First-principles data

1. strontium hafnium zirconium oxide (Sr2HfZrO6) (#25), at p = 12 GPa: PBEsol calculated band gap Eg 3.6 eV
2. Zn7HgSe4S4 (#6), +2% biaxial (001) strain at constant perpendicular cell length: PET-MAD-S 1.6 (machine-learned potential) energy difference ΔE with respect to the unstrained lattice 7.991 meV/atom, avg. in-plane stress (+ = tension) 2.800 GPa
3. α-Ge3N4, under biaxial strain of -1% in the (0001) plane: PET-OMat-S (machine-learned potential) energy difference ΔE with respect to the unstrained lattice 2.728 meV/atom, avg. in-plane stress (+ = tension) -3.436 GPa
4. iron cobalt zinc carbide (Fe3Co3Zn2C2) (#99), under biaxial strain of +2% in the (001) plane: r²SCAN DOS within ~0.2 eV of EF 0.662 states/eV per atom, spin polarization near EF -49.18 %, maximum atom-resolved spin moment 2.362 Bohr magnetons
5. barium lead titanium oxide (Ba2PbTiO6) (#225): PBEsol static dielectric constant 45
6. strontium chromium indium oxide (Sr4Cr2InO9) (#42): PBE+U cell volume per atom 14 A^3/atom
7. W7Mo (C2/m), +2.4% biaxial strain in the (001) plane, other dimensions held: PBEsol calculated band gap Eg 0.0 eV
8. zirconium nitride (ZrN) (#194), under biaxial strain of -3% in the (0001) plane: PET-OMat-S (machine-learned potential) cell volume per atom 12 A^3/atom; vs measured: unstrained ZrN (Fm-3m): volume = 11.99 Å³/atom (diffraction)